Computed values

Calculations on NbAg2 intermetallic (Immm, No. 71) (using the NbPt2 cell parameters) with PBEsol yield a polycrystalline transverse sound velocity of 2.444 km s⁻¹ and a Debye temperature ΘD from the average sound velocity of 328.6 K.

Calculations on FeIrSe3 (iron iridium selenide) (Cmc2_1, No. 36) with BLYP (remark: doubtful: it includes the strain energy of another functional's geometry) yield a formation energy from the elements of 0.1 eV per atom.

With r2SCAN-L, we obtain for Zn2InSb2 (I4/mmm) a computed band gap Eg of 0.0 eV.

With HSE03, we obtain for Co4Sb4SeS3 (R3) a computed direct gap Eg,dir of 1.340 eV.

With HSE06, we obtain for In5Ga2SbN8 (P3m1) a N(E) within ~0.4 eV of EF of 0.070 states/eV per atom.

With PET-OMAD-S (machine-learned potential), we obtain for Ir2HgGa (P42/mmc) a mean atomic volume of 15 Å³/atom.

Calculations on ordered Cd0.8Zn0.2O (R3m, No. 160) (external pressure of 4 GPa) with HSE06 yield a R(589 nm) of 15.74 %, an index of refraction at 589 nm of 2.120, an optical constant k at λ = 589 nm of 0.575, an index of refraction at 193 nm of 1.857 and an optical constant k at λ = 193 nm of 0.505.

With HISS, we obtain for AgCuAl4 intermetallic (C2/m, No. 12) a N(E) within ~0.2 eV of EF of 0.292 states/eV per atom.

With SevenNet-l3i5+D3(BJ) (machine-learned potential), we obtain for Zn3Bi2S2Cl8 (C2/m) a formation energy from the elements of -1.0 eV per atom.

Calculations on Zr2MnZn intermetallic (P4/mmm, No. 123) (external pressure of 7.5 GPa) with PBEsol yield a N(E) within ~0.2 eV of EF of 0.735 states/eV per atom and a mean Fermi velocity ⟨vF⟩ of 3.622 10⁵ m/s.

Calculations on CH4N2Se (Pnma) with OFR2 (remark: doubtful) yield a harmonic mean of the directional hole effective masses of 1.422 m_0.

With PBEsol, we obtain for Sn4SO7 (R3, No. 146) a formation energy from the elements of -1.4 eV per atom.

With HSE12s, we obtain for rhombohedral perovskite LAO (under +1.5% shear between [0001] and [11-20]) an onset energy of strong light absorption (abs. coeff. 10/μm) of 6.455 eV, a R(589 nm) of 11.37 %, an index of refraction at 589 nm of 2.017, an optical constant k at λ = 589 nm of 0.000, an index of refraction at 193 nm of 2.688 and an optical constant k at λ = 193 nm of 0.117. When unstrained LaAlO3 (R-3c) is measured, the refractive index is 2 (at 1240 nm, spectroscopic ellipsometry).

Calculations on Sc4RhCo2Ag (R-3m) with PET-OMat-S (machine-learned potential) yield a mean atomic volume of 17 Å³/atom.

With LDA, we obtain for Tl2WBr6 (thallium tungsten bromide) (Fm-3m, No. 225) a formation energy from the elements of -0.9 eV per atom.

With HSE12, we obtain for NiAgSn2 intermetallic (P2_1/m, No. 11) (-3% uniaxial strain parallel to [010]) a computed band gap Eg of 0.0 eV.

Calculations on Ba2PtCu intermetallic (P2_1/m, No. 11) with BEEF-vdW yield a mean atomic volume of 32 Å³/atom.

With WC, we obtain for tetragonal TaRu (under uniaxial strain of +1.5% in the [001] direction, other dimensions fixed) a N(E) within ~0.2 eV of EF of 1.024 states/eV per atom and a mean Fermi velocity ⟨vF⟩ of 4.816 10⁵ m/s.

With CHGNet 0.3.0 (machine-learned potential), we obtain for Ba2CaMnO6 (barium calcium manganese oxide) (Fm-3m, No. 225) a mean atomic volume of 15 Å³/atom.

With mBEEF, we obtain for Zr3S (zirconium sulfide) (P6_322, No. 182) a computed band gap Eg of 0.0 eV.

With LDA, we obtain for Ti3Sn (Pm-3m) (+1.6% biaxial strain in the (001) plane) a mean Fermi velocity ⟨vF⟩ of 1.987 10⁵ m/s, a strain energy of 0.118 meV per atom and a ⟨σ∥⟩ (tension positive) of 0.239 GPa.

With r2SCAN, we obtain for Co3Ni intermetallic (I4/mmm, No. 139) (+2% uniaxial strain parallel to [110]) a mean atomic volume of 11 Å³/atom.

Calculations on Ca2Bi2O7 (calcium bismuth oxide) (C2/m, No. 12) with WC yield a CBM effective mass of 0.40 m_0.

Calculations on Ti2MoAl (P4/mmm) with WC yield a formation energy from the elements of -0.4 eV per atom.

With PET-MAD-S 1.6 (machine-learned potential), we obtain for MgPb3S3Se (R3m) a formation energy from the elements of -0.9 eV per atom.

Calculations on Y2SbO2 (I4/mmm, No. 139) with HSE06 yield a N(E) within ~0.2 eV of EF of 0.105 states/eV per atom.

Calculations on YHf2Al4 intermetallic (I4/mmm, No. 139) (ε_biax = -1.6% in the (001) plane) with BEEF-vdW yield a strain energy of 6.795 meV per atom and a ⟨σ∥⟩ (tension positive) of -3.276 GPa.

With HSE03, we obtain for Mo3IrPtAl3 intermetallic (P3, No. 143) (P3 configuration, 50% heteroatomic pairs) a computed band gap Eg of 0.0 eV.

Calculations on Zr4AsSe5 (C2/m, No. 12) (ε_biax = +1.2% in the (001) plane) with r2SCAN yield a mean atomic volume of 24 Å³/atom.

Calculations on Ni3Ge (nickel germanide) (Fm-3m, No. 225) with WC yield a computed band gap Eg of 0.0 eV.

Calculations on Ti3Ni2In3 (P-62m) with PBEsol yield a computed band gap Eg of 0.0 eV.

Calculations on Ga2Sn4BiAs (Aem2) with r2SCAN+SOC yield a N(E) within ~0.4 eV of EF of 0.122 states/eV per atom.